compound & space group & system & theory & result & experimental value \\
\hline
B2 InPd & - & - & GGA-PBEsol & c13 126.9 GPa; c33 157.5 GPa; c44 56.60 GPa; ab-plane unscreened plasma frequency 7.778 eV; Drude plasma energy ħω_p along the c axis 7.771 eV; ρλ figure of merit for basal-plane transport 8.872 10⁻¹⁶ Ω m² & - \\
CdGeN2 & R-3m & - & LDA & c13 110.2 GPa; c33 386.8 GPa; c44 51.47 GPa; isotropic Poisson ratio (VRH) 0.309; longitudinal acoustic velocity (polycrystalline average) 6.258 km s⁻¹; v_t (polycrystal) 3.287 km s⁻¹ & - \\
TiTaN & P3m1 & - & GGA-PBEsol & c13 136.8 GPa; c33 461.3 GPa; c44 118.8 GPa; isotropically averaged Drude plasma energy 3.161 eV; ab-plane unscreened plasma frequency 2.930 eV; Drude plasma energy ħω_p along the c axis 3.579 eV & - \\
Al2NiRu & P4/mmm & - & GGA-PBEsol & c13 125.7 GPa; c33 335.3 GPa; c44 115.8 GPa; isotropic Poisson ratio (VRH) 0.262; longitudinal acoustic velocity (polycrystalline average) 6.895 km s⁻¹; v_t (polycrystal) 3.918 km s⁻¹ & - \\
ordered AlSe0.5S0.5 & R3m & - & rev-vdW-DF2 & c13 10.06 GPa; c33 36.22 GPa; c44 9.39 GPa; isotropic Poisson ratio (VRH) 0.246 & - \\
InB3P4 & I-42m & - & GGA-PBEsol & c13 79.62 GPa; c33 227.3 GPa; c44 110.6 GPa; isotropic Poisson ratio (VRH) 0.206; Vickers hardness predicted by an empirical model 14.18 GPa; longitudinal acoustic velocity (polycrystalline average) 8.031 km s⁻¹ & - \\
SbAlN2 & R-3m & - & GGA-PBEsol & c13 120.6 GPa; c33 399.3 GPa; c44 39.87 GPa; isotropic Poisson ratio (VRH) 0.337; longitudinal acoustic velocity (polycrystalline average) 6.494 km s⁻¹; v_t (polycrystal) 3.217 km s⁻¹ & - \\
Al2CuNi & P4/mmm & - & GGA-PBEsol & c13 132.0 GPa; c33 182.6 GPa; c44 117.7 GPa; isotropic Poisson ratio (VRH) 0.302; longitudinal acoustic velocity (polycrystalline average) 6.400 km s⁻¹; v_t (polycrystal) 3.411 km s⁻¹ & - \\
RhRu & P-3m1 & - & GGA-PBEsol & c13 186.6 GPa; c33 599.3 GPa; c44 111.9 GPa; isotropic Poisson ratio (VRH) 0.292; longitudinal acoustic velocity (polycrystalline average) 6.447 km s⁻¹; v_t (polycrystal) 3.496 km s⁻¹ & - \\
PdSe & P42/mmc & - & GGA-PBEsol & c13 107.3 GPa; c33 184.3 GPa; c44 7.05 GPa; isotropic Poisson ratio (VRH) 0.438; longitudinal acoustic velocity (polycrystalline average) 3.698 km s⁻¹; v_t (polycrystal) 1.231 km s⁻¹ & - \\
GaN2Ta & P3m1 & - & GGA-PBEsol & c13 134.0 GPa; c33 409.8 GPa; c44 40.11 GPa; isotropically averaged Drude plasma energy 4.037 eV; ab-plane unscreened plasma frequency 3.772 eV; Drude plasma energy ħω_p along the c axis 4.519 eV & - \\
BaAlSi & P-6m2 & - & GGA-PBEsol & c13 23.70 GPa; c33 74.96 GPa; c44 38.68 GPa; isotropically averaged Drude plasma energy 3.438 eV; ab-plane unscreened plasma frequency 3.868 eV; Drude plasma energy ħω_p along the c axis 2.353 eV & - \\
B2NP & P-4m2 & - & GGA-PBEsol & c13 125.1 GPa; c33 477.2 GPa; c44 239.8 GPa; isotropic Poisson ratio (VRH) 0.155; Vickers hardness predicted by an empirical model 32.05 GPa; longitudinal acoustic velocity (polycrystalline average) 12.66 km s⁻¹ & - \\
C3Si2Ti & I-4m2 & ε_biax = +3% in the (001) plane & GGA-PBEsol & c13 128.1 GPa; c33 261.1 GPa; c44 86.90 GPa; energy difference ΔE with respect to the unstrained lattice 19.50 meV/atom; mean in-plane normal stress in the tension-positive convention 9.061 GPa; isotropic Poisson ratio (VRH) 0.283 & - \\
O6PbTa2 & P-31m & - & LDA & c13 67.14 GPa; c33 105.2 GPa; c44 44.42 GPa; isotropic Poisson ratio (VRH) 0.312; longitudinal acoustic velocity (polycrystalline average) 4.492 km s⁻¹; v_t (polycrystal) 2.350 km s⁻¹ & - \\
CMoNbSi & P3m1 & - & GGA-PBEsol & c13 176.5 GPa; c33 431.8 GPa; c44 163.8 GPa; isotropically averaged Drude plasma energy 3.656 eV; ab-plane unscreened plasma frequency 3.588 eV; Drude plasma energy ħω_p along the c axis 3.790 eV & - \\
ordered Mg0.5Zn0.5Se & P3m1 & ε_biax = -1.5% in the (0001) plane & GGA-PBEsol & c13 39.95 GPa; c33 105.8 GPa; c44 13.93 GPa; energy difference ΔE with respect to the unstrained lattice 3.892 meV/atom; isotropic Poisson ratio (VRH) 0.357; longitudinal acoustic velocity (polycrystalline average) 4.420 km s⁻¹ & - \\
GePbSeTe & R3m & - & GGA-PBEsol & c13 29.82 GPa; c33 58.63 GPa; c44 34.27 GPa; isotropic Poisson ratio (VRH) 0.240; longitudinal acoustic velocity (polycrystalline average) 3.313 km s⁻¹; v_t (polycrystal) 1.939 km s⁻¹ & - \\
Li2CN2 & I4/mmm & at 3 GPa & GGA-PBEsol & c13 57.69 GPa; c33 167.0 GPa; c44 1.58 GPa; isotropic Poisson ratio (VRH) 0.421 & - \\
δ′-NNb & P63/mmc & - & GGA-PBEsol & c13 181.8 GPa; c33 662.5 GPa; c44 213.6 GPa; isotropic Poisson ratio (VRH) 0.244; longitudinal acoustic velocity (polycrystalline average) 8.566 km s⁻¹; v_t (polycrystal) 4.984 km s⁻¹ & NNb (hexagonal epsilon-NNb, P63/mmc): Poisson's ratio 0.272 (ceramic, 300 K, ultrasonic interferometry), longitudinal speed of sound 8.77 km/s (ceramic, 300 K, ultrasonic interferometry), transverse speed of sound 4.91 km/s (ceramic, 300 K, ultrasonic interferometry) \\
MoNTa & P3m1 & - & GGA-PBEsol & c13 256.6 GPa; c33 448.1 GPa; c44 102.2 GPa; isotropically averaged Drude plasma energy 6.654 eV; ab-plane unscreened plasma frequency 6.360 eV; Drude plasma energy ħω_p along the c axis 7.205 eV & - \\
wurtzite OZn & P63mc & ε_biax = +1% in the (0001) plane & GGA-PBEsol & c13 106.3 GPa; c33 197.6 GPa; c44 37.16 GPa; energy difference ΔE with respect to the unstrained lattice 1.125 meV/atom; mean in-plane normal stress in the tension-positive convention 2.131 GPa; isotropic Poisson ratio (VRH) 0.369 & unstrained OZn (P63mc): C33 210.9 GPa (single crystal, 300 K), Poisson's ratio 0.36 (polycrystal, 298 K); unstrained OZn (hexagonal, P63mc): C44 42.5 GPa (single crystal, 293 K); unstrained OZn (zincite, P63mc): C13 105.1 GPa (single crystal, 298 K) \\
AlCuRu2 & I-4m2 & - & GGA-PBEsol & c13 214.3 GPa; c33 282.8 GPa; c44 114.8 GPa; isotropically averaged Drude plasma energy 4.158 eV; ab-plane unscreened plasma frequency 4.279 eV; Drude plasma energy ħω_p along the c axis 3.904 eV & - \\
hcp Ru & P63/mmc & - & LDA & c13 213.3 GPa; c33 733.4 GPa; c44 211.7 GPa; isotropic Poisson ratio (VRH) 0.253; longitudinal acoustic velocity (polycrystalline average) 7.205 km s⁻¹; v_t (polycrystal) 4.143 km s⁻¹ & C13 168 GPa (hexagonal, single crystal, 298 K), C33 640.5 GPa, C44 180.6 GPa (hcp, single crystal, 298 K, adiabatic), Poisson's ratio 0.25 (hcp), longitudinal speed of sound 6530 m/s (hcp, 293 K), transverse speed of sound 3.93 km/s (single crystal, 295 K) \\